DFT results

| Compound | Symmetry | System | Theory | Remark | Result | observed |
|---|---|---|---|---|---|---|
| MgPd<sub>4</sub>Au<sub>3</sub> | I4/mmm | - | r2SCAN | - | density 13.49 g/cm3; ΔE vs. competing phases 11 meV per atom; atomisation energy per atom 3.87 eV per atom; total density of states (TDOS) at E<sub>F</sub> 0.38 per eV per atom | - |
| Cu<sub>3</sub>Pa<sub>7</sub>O<sub>19</sub> | P6<sub>3</sub>/m | - | r²SCAN+U | - | average volume per atom 15.2 Å^3/atom | - |
| CsRbAgIn<sub>3</sub>Te<sub>6</sub> | C2/c | temperature: 300 | r2SCAN | - | phonon thermal conductivity along the c axis at 300 K from r2SCAN Boltzmann transport calculations 0.18 W/(m·K) | - |
| Ra<sub>4</sub>Pt<sub>5</sub>Cd | C2/m | - | r2SCAN | - | r2SCAN logarithmically averaged phonon energy ħω_log 6.6 meV; twice the first moment of the Eliashberg function α²F(ω) in r2SCAN 8 meV² | - |
| Rb<sub>3</sub>KGa<sub>4</sub>O<sub>8</sub> | P2<sub>1</sub>2<sub>1</sub>2<sub>1</sub> | temperature: 300 | Boltzmann equation in r²SCAN+rVV10 | - | Tr(κ<sub>L</sub>)/3 at 300 K from DFT (r2SCAN) and the Boltzmann transport equation 1.05 W/(m·K); mean phonon Γ/ω (r2SCAN+vdW, 300 K) 5.9 %; off-diagonal share of the phonon thermal conductivity at 300 K (r2SCAN including dispersion interactions) 62 % | - |
| TiNbS4 | C2/m | (100) surface | r²SCAN+rVV10 | - | work function 5.63 eV | - |
| TlCu<sub>4</sub>S<sub>3</sub> | P4/mmm | - | r2SCAN | - | reflectivity difference ΔR between polarisations at λ = 555 nm 0 points | - |
| SbAs<sub>7</sub>Cl<sub>20</sub> | P1 | - | rev-vdW-DF2 | - | average volume per atom 30.6 Å^3/atom | - |
| Si<sub>4</sub>B<sub>30</sub>As<sub>4</sub>P | P-1 | - | HSE06 | - | calculated E<sub>g</sub> 3.25 eV | - |
| Al$_{2}$BiS$_{4}$ | P4/nnc, tetragonal | gap: HSE06, wavelength: 248, period: 100, width: 30, height: 150 | an index that was given by hand | with an index that was given by hand | wire-grid polarizer extinction ratio at 248 nm 40.9 dB; optical transmission through the wire-grid polarizer (WGP) at 248 nm 43 %; 248 nm refractive index (RI) of the film 2.66; film k at 248 nm 1.43 | - |
| bixbyite Sc<sub>2</sub>O<sub>3</sub> | - | temperature: 900, bands: hse06, carriers: electrons, doping: 19 | strained cells' levels (r²SCAN, without spin-orbit coupling) | - | electron deformation potential 0.7 eV | - |
| VO(SO4) | P4 | - | r²SCAN+U | - | average volume per atom 11.2 Å^3/atom | VO(SO4) (Pnma): volume = 11.70 Å³/atom (292 K, diffraction) |
| BaRu<sub>2</sub>O<sub>4</sub> | Pmmn | - | r2SCAN | - | bulk modulus K 122 GPa | - |
| trigonal Ti<sub>2</sub>C | R-3m | - | r2SCAN | - | average volume per atom 13.2 Å^3/atom | - |
| TiS2 | Cmce | temperature: 600, bands: hse06, doping: 21 | Boltzmann transport with scattering in proportion to the density of states (r²SCAN's bands fitted to HSE06's, with spin-orbit coupling) | - | Seebeck coefficient at 600 K and an electron concentration of 10²¹ cm⁻³ with a scattering rate proportional to the density of states -88 μV/K; thermopower at 600 K for hole doping of 10²¹ cm⁻³ in the DOS scattering model 3 μV/K | - |
| Tl<sub>2</sub>GaAlTe<sub>4</sub> | I-42m | temperature: 300 | Boltzmann equation in PBEsol | - | phonon ⟨Γ/ω⟩ at 300 K (PBEsol, BTE) 8.12 % | - |